| Compound | Space group | Functional | Calculated band gap [eV] | measured |
|---|---|---|---|---|
| NaO$_2$Rh | Fd$\bar{3}$m | HSE06 | 3.3 | NaO2Rh (R-3m): band gap 1.8 eV (298 K, UV-vis diffuse reflectance) |
| BFKO$_4$P | Cc | HSE06 | 8.1 | - |
| MoN$_2$ | P6$_3$/mmc | r2SCAN | 1.2 | - |
| InN$_5$Y$_4$ | R$\bar{3}$m | HSE06 | 1.6 | - |
| AcTiTaO6 | P-31c | HSE06 | 5.2 | - |
| B$_6$BiGeNa$_2$ | P$\bar{3}$m1 | HSE06 | 0.0 | - |
| CaSc5O3 | P-3m1 | r2SCAN | 0.0 | - |
| AcLiSe$_2$ | R$\bar{3}$m | r2SCAN | 2.4 | - |